We ran r²SCAN+rVV10 on Ga4SeS3 [Cm, #8] (remark: doubtful) and found that its effective mass of electrons is 0.25 m₀.
When a neutral Mo vacancy (site 2 of 2) in MoN [P63/mmc] (32-atom cell, Mo-rich) is calculated with DFT-LDA (remark: doubtful: it includes the strain energy of another functional's geometry), the ΔE_f is 0.91 eV.
We ran DFT (PBEsol) on the (010) surface plane of CdZnSe2 [Cm, #8] (4.1 Å film) and found that its E_vac − E_CBM is 3.57 eV.
When the (11-20) surface plane of α-Bi (6.9 Å film) is calculated with DFT-LDA, the VBM depth below vacuum is 4.57 eV.
When a neutral Mn vacancy in MnFe3 [P4/mmm] (32-atom cell) is calculated with DFT (PBEsol), the average outward displacement of the defect's nearest neighbors is -0.055 Å and the max. displacement of host atoms is 0.056 Å.
When Rb2CrF6 [Fm-3m, #225] is calculated with LAK, the magnetic moment is 0.22 μ_B/atom.
We ran DFT-LDA on a neutral Sn-site vacancy (next to 2 Ge, 1 Si and 1 Sn) in SnGeSi [Pm, #6] (24-atom cell, from the pure elements) (remark: doubtful: it includes the strain energy of another functional's geometry) and found that its ΔE_f is 2.84 eV.
When the (100) surface plane of NbTiO4 [I-4m2, #119] (7.9 Å film) is calculated with revPBE, the workfunction is 3.53 eV.
We ran TPSS on a Bi-for-Se substitution in Mg2HgS2Se [P3m1, #156] (1 in 4) (remark: doubtful: the moment doesn't fit the electron count, so bands are partly filled on this k-mesh) and found that its net spin magnetization integrated over the cell is 0.556 μ_B and its largest atomic spin magnetic moment is 0.177 μ_B.
We ran PBE+D3(BJ) on a neutral Ga antisite on the In site (site 1 of 2) in In2Ga2SSe3 [R3m, #160] (32-atom cell) and found that its average outward displacement of the defect's nearest neighbors is -0.141 Å and its max. displacement of host atoms is 0.171 Å.
When the (10-10) surface plane of wurtzite ZnO [P63mc, #186] (11.2 Å film) is calculated with HSE06@PBE, the E_vac − E_CBM is 4.78 eV. Measurements on the (10-10) surface of ZnO (P63mc) find an electron affinity of 4.6 eV ((10-10) face).
We ran PBE0@PBE on a sheet of HfZrSe4 [C2/m] (1 layer) and found that its E_vac − E_CBM is 4.43 eV.